Calculated properties

DFT-r2SCAN run on NH4WO3 in P-4m2 finished: shear elastic modulus = 132 GPa, elastic modulus (E) = 330 GPa
r2SCAN+rVV10 run on InAlP2 in P-4m2 finished: theoretical smallest direct band-gap energy Eg,dir = 1.72 eV; vs measured: Al0.5In0.5P (alloy, F-43m): smallest direct gap = 2.69 eV (film, 5 K)